DFT results

OsSi in Pm-3m
functional: r2SCAN+rVV10
theoretical density: 14.41 g cm⁻³
ΔE vs. competing phases: 17 meV/atom
E_coh: 7.06 eV atom⁻¹
DOS at the Fermi level: 0.13 per eV per atom
measured: density = 13.98 g/cm³ (CsCl type)

SrZrN2 in R-3m
functional: r²SCAN
bulk modulus B_0: 162 GPa

Ti10MgH8 in No. 139
functional: GGA-PBE
cell volume per atom: 10.8 Å3/atom

LiCrTe2 in P-3m1
functional: r2SCAN+rVV10
theoretical density: 5.65 g cm⁻³
ΔE vs. competing phases: -20 meV/atom
E_coh: 3.34 eV atom⁻¹

LiScCo4 in F-43m
functional: r²SCAN
largest atom-resolved magnetic moment: 1.80 Bohr magnetons
magnetization: 0.86 T
absolute value of the spin polarization at E_F: 60 %
energy of the lowest non-ferromagnetic order relative to the ferromagnetic state: 142 meV per magnetic atom

PbB2F8 in No. 5
functional: r2SCAN+rVV10
cell volume per atom: 13.6 Å3/atom

RhAuRb2Cl6 in No. 225
functional: HSEsol
formation energy: -1.21 eV atom⁻¹

CrO in No. 131, double counting: following, kelvin: 600
functional: PBEsol+DMFT at 600 K, paramagnetic
E_g (DMFT, paramagnetic): 1.3 eV
largest persistent on-site moment along one axis in the paramagnetic DMFT solution: 3.8 Bohr magnetons
max. local √⟨m_z²⟩ (DMFT): 3.87 Bohr magnetons

VBr2 in No. 166
functional: r2SCAN+rVV10
largest atom-resolved magnetic moment: 2.52 Bohr magnetons
magnetization: 0.00 T
energy of the lowest non-ferromagnetic order relative to the ferromagnetic state: -36 meV per magnetic atom

BaSrO4 in No. 123
functional: r2SCAN+rVV10
theoretical density: 5.28 g cm⁻³
ΔE vs. competing phases: 35 meV/atom
E_coh: 4.72 eV atom⁻¹

GdOF in No. 176
functional: r²SCAN
formation energy: -3.92 eV atom⁻¹
measured: GdOF (R-3m): formation enthalpy = -1201 kJ/mol (powder, 298 K, oxide melt drop solution calorimetry)

MnFrF6 in No. 61
functional: r2SCAN+U
remark: the magnetic order is undecided
largest atom-resolved magnetic moment: 1.85 Bohr magnetons
magnetization: 0.16 T
energy of the lowest non-ferromagnetic order relative to the ferromagnetic state: 0.0 meV per magnetic atom

GaIn3S4 in No. 1
functional: GGA-PBE
theoretical minimum direct band gap: 1.62 eV

Pb2MgLi6 in No. 156, treated as non-magnetic
functional: r²SCAN
theoretical density: 4.63 g cm⁻³
E_coh: 2.23 eV atom⁻¹
DOS at the Fermi level: 0.127 per eV per atom

Hg2KCl3 in No. 129
functional: r2SCAN+rVV10
theoretical density: 5.60 g cm⁻³
ΔE vs. competing phases: 83 meV/atom
E_coh: 2.23 eV atom⁻¹

Sr2Ac6O11 in R-3m
functional: r²SCAN
theoretical density: 8.17 g cm⁻³
ΔE vs. competing phases: 42 meV/atom
E_coh: 6.37 eV atom⁻¹